[DFT (PBEsol)] Pb2CdSTe2 (space group P-3m1): E_form = -0.39 eV per atom
[DFT (r2SCAN)] Pb2O3 (space group P21/c): static k value = 26.0 [expt.: static permittivity = 15 (powder, 300 K, dielectric measurement)]
[PET-MAD-S 1.6 (machine-learned potential)] ZrVC (space group Cmmm): volume = 13.9 A^3/atom
[SevenNet-l3i5 (machine-learned potential)] CoGaSn (space group F-43m): Voigt–Reuss–Hill shear modulus = 23.77 GPa, aggregate Young's modulus Y (VRH) = 65.98 GPa, elastic stiffness coefficient c11 = 125.6 GPa, elastic stiffness coefficient c12 = 84.22 GPa, elastic stiffness coefficient c44 = 26.07 GPa, ν (Hill average) = 0.388
[DFT (PBEsol)] InHgBi2As2 (space group Pm): bulk modulus B = 47 GPa
[DFT (LDA)] CsRbLi4BiSb (space group Pmm2): bulk modulus B = 19 GPa
[DFT (LDA)] LiYNiSi (space group F-43m), at the lattice parameters of LiYPdSi: highest spin moment of any atom = 0.000 Bohr magnetons
[EAM (force field)] Ag2CuAl3 (space group Pm) (remark: doubtful: it relaxed to a cell whose proportions differ from the given one's by over 8%): bulk modulus B = 117 GPa
[optB88-vdW] Pb5S3Se2 (space group R-3m), uniaxial [0001] strain of -4.5%, laterally clamped (remark: doubtful: the gap is so narrow that the bands may be crossed or inverted): calculated smallest valence-to-conduction band gap at the same k-point = 0.366 eV
[r2SCAN+D3(BJ)-ATM] LuCuO2 (space group R-3m) (remark: doubtful): hole conductivity effective mass (directional harmonic mean) = 2.195 mₑ
[hybrid DFT (HSE06)] PbSnSSe (space group R3m): calculated energy gap = 0.30 eV
[DFT (PBEsol)] SrCuAgPbSSe3 (space group P1): lowest optical-branch frequency at the BZ center (negative for an imaginary mode) = 32.91 cm^-1